Calculated properties

Task: estimate the r2SCAN meta-GGA result for the (110) surface of zincblende CdTe (t_film = 11.4 Å).
Answer: E_vac − E_CBM 3.59 eV
Experiment gives CdTe (F-43m) an electron affinity of 4.5 eV (300 K).

Q: What does DFT-LDA give for the (11-20) surface of trigonal C5Ge [P3m1] (t_film = 8.3 Å)?
A: The E_vac − E_CBM is 4.34 eV.

Task: estimate the DFT (PBE) result for the (010) surface of γ-O7Si2Y2 (t_film = 10.8 Å).
Answer: E_vac − E_CBM 2.19 eV

Task: estimate the HSE06 hybrid DFT result for a nanosheet of monoclinic GeSSeSn [Pm] (number of layers: 1) (remark: doubtful).
Answer: E_vac − E_CBM 2.88 eV

Q: What does WC give for a sheet of LuInAsCl (remark: doubtful)?
A: The E_vac − E_CBM is 3.33 eV.

Task: estimate the HSE06 hybrid DFT result for a nanosheet of monoclinic S2Se2SiSn [Pm] (number of layers: 1) (remark: doubtful).
Answer: E_vac − E_CBM 5.33 eV

Q: What does DFT (PBEsol) give for the (100) surface of orthorhombic GeSi5 [Imm2] (3.9 Å slab, dangling bonds saturated with H)?
A: The E_vac − E_CBM is 2.89 eV.

Q: What does DFT (PBE) give for a nanosheet of MoSe3Te3W2 (remark: doubtful)?
A: The E_vac − E_CBM is 3.78 eV.

Task: estimate the DFT (PBEsol) result for the (110) surface of tetragonal PbSe5Sn4 [I4/mmm] (t_film = 9.0 Å).
Answer: E_vac − E_CBM 3.90 eV

Task: estimate the HSE06@PBE result for the (11-20) surface of Zn2SeTe [P3m1] (6.2 Å film).
Answer: E_vac − E_CBM 3.20 eV

Q: What does PW91 give for the (11-20) surface of trigonal CGe4Si3 [P3m1] (t_film = 3.8 Å)?
A: The E_vac − E_CBM is 4.29 eV.

Task: estimate the HSE06 hybrid DFT result for the (0001) surface of SnO2 [P3221] (10.4 Å film).
Answer: E_vac − E_CBM 5.13 eV
When SnO2 (P42/mnm) is measured, the electron affinity is 4.9 eV.

Q: What does DFT (PBEsol) give for the (11-20) surface of CuPt-ordered Ga2PAs [R3m] (3.9 Å film)?
A: The E_vac − E_CBM is 3.76 eV.

Task: estimate the DFT (PBEsol) result for a sheet of TiPt2Te2Se4 (remark: doubtful).
Answer: E_vac − E_CBM 4.33 eV

Task: estimate the PBE+D3 result for the (11-20) surface of wurtzite CdS (t_film = 4.1 Å).
Answer: E_vac − E_CBM 3.60 eV
Experimentally, CdS (P63mc) has an electron affinity of 4.5 eV (n-type).

Task: estimate the DFT (PBE) result for the (010) surface of Si2GeN4 [P21/m] (4.5 Å film).
Answer: E_vac − E_CBM 5.36 eV

Q: What does HSE06+D3(BJ) give for a Zn-on-Mg substitution in a sheet of I2Mg (substitution level 1/12)?
A: The E_vac − E_CBM is 3.27 eV.

Q: What does DFT-LDA give for a nanosheet of monoclinic Ga6Se5Te [Cm] (number of layers: 1) (remark: doubtful)?
A: The E_vac − E_CBM is 3.83 eV.

Q: What does HSE06@PBE give for a nanosheet of monoclinic Bi2S3Sb2Te3 [Cm] (2-layer slab) (remark: doubtful)?
A: The E_vac − E_CBM is 4.51 eV.

Task: estimate the MS2 result for a (110)-oriented film of BN (~9 Å thick, outermost B replaced by Al).
Answer: E_vac − E_CBM 2.52 eV

Task: estimate the LAK result for the (100) surface of orthorhombic AlB2N3 [Imm2] (t_film = 8.2 Å).
Answer: E_vac − E_CBM 2.95 eV

Task: estimate the DFT (PBEsol) result for the (100) surface of orthorhombic CuGaO2 [Pna21] (t_film = 5.3 Å).
Answer: E_vac − E_CBM 4.28 eV

Task: estimate the DFT (PBEsol) result for the (010) surface of orthorhombic LaO4Sb [Pbcn] (t_film = 19.4 Å).
Answer: E_vac − E_CBM 2.56 eV

Task: estimate the HSE06 hybrid DFT result for the (110) surface of zinc-blende GaP [F-43m] (9.7 Å film).
Answer: E_vac − E_CBM 4.09 eV
Measurements on it find an electron affinity of 3.74 eV ((110) face, photoemission ionisation energy less the band gap).

Q: What does TPSS give for the (110) surface of LiInO2 [I41/amd] (9.2 Å film)?
A: The E_vac − E_CBM is 3.62 eV.

Q: What does r2SCAN meta-GGA give for the (110) surface of zincblende Si0.5Ge0.5 [F-43m] (5.9 Å slab, dangling bonds saturated with H)?
A: The E_vac − E_CBM is 3.09 eV.

Task: estimate the DFT (PBEsol) result for the (010) surface of NaNO2 [Imm2] (5.4 Å film).
Answer: E_vac − E_CBM 3.81 eV

Q: What does rVV10 give for a sheet of 1T-Sc2CCl2 [P-3m1] (1 layer)?
A: The E_vac − E_CBM is 5.19 eV.

Q: What does r²SCAN+D3(BJ) give for a sheet of gamma-InSe [R3m] (3 layers)?
A: The E_vac − E_CBM is 4.59 eV.
Experiment gives InSe (layered, R3m) an electron affinity of 4.45 eV (few layers).

Q: What does DFT (PBE) give for the (100) surface of monoclinic Pb6S3SeTe2 [C2/m] (t_film = 13.2 Å)?
A: The E_vac − E_CBM is 3.73 eV.

Task: estimate the BLYP result for the (001) surface of monoclinic AsLaO3 [P21/m] (t_film = 18.2 Å).
Answer: E_vac − E_CBM 1.93 eV

Q: What does HSE03 give for the (010) surface of orthorhombic ordered Hf0.5Zr0.5O2 [Pmmn] (t_film = 3.6 Å)?
A: The E_vac − E_CBM is 2.14 eV.